First-principles data

GGA-PBE predicts that a (100) slab of IrTiSi₂ (~8 Å thick, indexed on the ordered crystal's axes, outermost Ir replaced by Co) has a work function of 4.63 eV.

GGA-PBE predicts that a (010)-oriented TiZrHfN₃ surface [#44] (6.7 Å thick film) has a work function of 2.37 eV.

GGA-PBEsol gives the (001) surface of rock-salt TaC [Fm-3m] (6.7 Å film) a work function of 3.60 eV. When the (001) surface of TaC (Fm-3m) is measured, the work function is 4.3 eV ((001) face, experiment quoted from Aizawa).

PBEsol+D3(BJ) gives a (101̄0)-oriented beta-BiKS₂ surface (10.8 Å thick film) a work function of 4.48 eV.

GGA-PBE predicts that a (110)-oriented AgMg₂Li surface [#225] (9.4 Å thick film) has a work function of 3.87 eV.

GGA-PBEsol predicts that a (112̄0)-oriented Ni₂Pt₂GeSi surface [#156] (5.9 Å thick film) has a work function of 4.93 eV.

r2SCAN+rVV10 gives a 2D slab of SnSTe [#156] (2 layers thick) a work function of 5.05 eV.

GGA-PBEsol predicts that a (001)-oriented Zr₂N surface [#136] (6.6 Å thick film) has a work function of 3.12 eV.

GGA-PBEsol predicts that a (001)-oriented pyrite-type Bi₂Pt surface [#205] (10.1 Å thick film) has a work function of 4.13 eV.

LDA+SOC gives a 2D slab of HfSTe [#156] (1 monolayer) a work function of 5.00 eV.

r²SCAN predicts that a (110)-oriented NiFe₂Ru surface [#123] (6.3 Å thick film) (remark: doubtful) has a work function of 4.99 eV.

GGA-PBEsol gives a (0001) slab of Ti (ca. 12 Å thick, outermost titanium exchanged for tantalum) a work function of 4.99 eV.

r²SCAN gives the (100) surface of LaNi2P2 [I4/mmm] (6.0 Å film) a work function of 3.90 eV.

GGA-PBEsol gives a (112̄0) slab of NiTe (ca. 8 Å thick, outermost tellurium exchanged for sulfur) a work function of 5.18 eV.

HSE predicts that a (001)-oriented FeSi-type RuSi surface (7.1 Å thick film) (remark: doubtful) has a work function of 4.69 eV.

GGA-PBE predicts that a (001)-oriented FeSi-type CoSi surface (4.4 Å thick film) has a work function of 4.61 eV. Experimentally, CoSi (P213) has a work function of 4.87 eV (polycrystal).

revPBE predicts that the (100) surface of ZrAgZnC2 [I-4m2] (4.1 Å film) has a work function of 3.03 eV.

r²SCAN gives a (110)-oriented Cu₃Ni surface [#47] (8.3 Å thick film) a work function of 4.87 eV.

GGA-PBEsol predicts that a (100)-oriented FeTeSe surface [#31] (3.7 Å thick film) (remark: doubtful) has a work function of 4.74 eV.

PW91 predicts that a (101̄0)-oriented MoP surface [#194] (5.5 Å thick film) has a work function of 4.79 eV.

GGA-PBE gives a (001)-oriented PdCoAs surface [#62] (10.4 Å thick film) a work function of 4.65 eV.

GGA-PBE predicts that the (100) surface of YPtGa3 [I-4m2] (4.1 Å film) has a work function of 4.21 eV.

BLYP+SOC predicts that a (110)-oriented W surface (4.5 Å thick film) has a work function of 4.22 eV. When it is measured, the work function is 5.22 eV (single crystal, (110) face, field emission).

PBEsol+D3(BJ) predicts that the (0001) surface of LiZn3 [P63/mmc] (4.3 Å film) has a work function of 3.90 eV.